r2SCAN gives Heusler LuNi2Sn a calculated band gap of 0.00 eV.
PBEsol predicts that WPd7 (I4/mmm) (at 3 GPa) has a calculated band gap of 0.00 eV.
LDA gives Mg3SeTe2 (P-3m1) a calculated band gap of 0.40 eV.
PBE0 gives C10H5Cl2NO2 (P-1) (at 3 GPa) a calculated band gap of 4.33 eV.
HSE06 gives ZrTi5AlP2 (Amm2) a calculated band gap of 0.00 eV.
HSE06 predicts that MnFe2Co3 (C2/m) has a calculated band gap of 0.00 eV.
HSE12s predicts that Ga2TeSe (P-3m1) (at 8 GPa) has a calculated band gap of 0.65 eV. In the lab, GaTe0.5Se0.5 (alloy, monoclinic, C2/m) shows a band gap of 1.8 eV (nanostructure, photoluminescence).
rev-vdW-DF2+SOC gives Mo3VS8 (P-6m2) (at 1.5 GPa) a calculated band gap of 0.00 eV.
GW (G₀W₀@HSE06) predicts that In2Ga3AlAs6 (C222) has a calculated band gap of 1.31 eV.
HSE06 gives Rh5Pt (P4/mmm) (on the lattice of Rh5Co) a calculated band gap of 0.00 eV.
r2SCAN predicts that CrNi6Sb (P4/mmm) ([110] axis strained uniaxially by -1.6%) has a calculated band gap of 0.00 eV.
PBEsol predicts that Sc5Al3 (P4/mmm) has a calculated band gap of 0.00 eV.
LDA gives double perovskite Sr2CrSbO6 (C2/m) (magnetic moments in a 120° spiral) a calculated band gap of 0.26 eV.
HSE06 gives AgAuZnSiS4 (I-4) ((001) in-plane biaxial strain of +2%) a calculated band gap of 1.87 eV.
LDA gives Ba2AuSe2Br (R-3m) a calculated band gap of 1.94 eV.
PBEsol gives hexagonal nickel nitride ((10-10) in-plane biaxial strain of +2%) a calculated band gap of 0.00 eV.
r2SCAN gives Mg2NiO3 (Immm) a calculated band gap of 2.94 eV.
PBEsol predicts that Ca2CoPdZn (Imm2) (at the lattice parameters of Ca2IrPdZn) has a calculated band gap of 0.00 eV.
HSE06 predicts that V2SnO6 (P-31m) (spins antiparallel between neighbouring (11-20) planes) has a calculated band gap of 1.45 eV.
mBEEF gives BeCdZnSe3 (Imm2) ([010] axis strained uniaxially by -3.6%) a calculated band gap of 1.91 eV.
M08-SO predicts that ZrTi2Pt3Si3 (P3m1) ((0001) in-plane biaxial strain of -2%) has a calculated band gap of 3.71 eV.
PBEsol gives rock-salt niobium carbide ((110) in-plane biaxial strain of -0.8%) a calculated band gap of 0.00 eV. In the lab, unstrained NbC (NaCl type, Fm-3m) shows a band gap of 0 eV (a metal, no gap).
PBEsol predicts that In7GaP5Sb3 (R3m) (at the lattice parameters of In7GaAs5Sb3) has a calculated band gap of 0.00 eV.
mBJ gives BaSrCrNbO6 (F-43m) (ISPIN = 1) a calculated band gap of 0.00 eV.
LDA (VWN) predicts that KRbLa2O4 (P-6m2) has a calculated band gap of 3.52 eV.
WC predicts that Co2Ni2GeSi (P4mm) has a calculated band gap of 0.00 eV.
r²SCAN+rVV10 predicts that Ge2ZrF8 (C2/m) ([010] axis strained uniaxially by +0.5%) has a calculated band gap of 4.60 eV.
DD-PBE0+SOC gives HfTi3O8 (P422) a calculated band gap of 3.65 eV.
r²SCAN+D3(BJ) gives AlBrI2 (P-1) a calculated band gap of 3.47 eV.
PBEsol predicts that alpha-quartz GeO2 (P3121) has a calculated band gap of 3.37 eV. Experiment gives it a band gap of 6.6 eV (hexagonal, quartz type).
LDA predicts that cubic lanthanum aluminate ((001) in-plane biaxial strain of +2%) has a calculated band gap of 3.11 eV. In the lab, unstrained LaAlO3 (perovskite) shows a band gap of 5.6 eV (d-state bandgap).
r2SCAN predicts that a two-dimensional structure of GeBiSbSe4 has a calculated band gap of 0.23 eV.